DFT results

LaScO3 in P3m1 (at 6 GPa) was studied in DFT (LDA), where its calculated smallest valence-to-conduction band gap at the same k-point equals 3.838 eV. Measurements on LaScO3 (Pnma) at ambient pressure find a band gap of 6.0 eV (onset of optical conductivity).
Within HSE06@PBE, TlGaSe2 in I222 is found to have a calculated smallest valence-to-conduction band gap at the same k-point of 1.093 eV.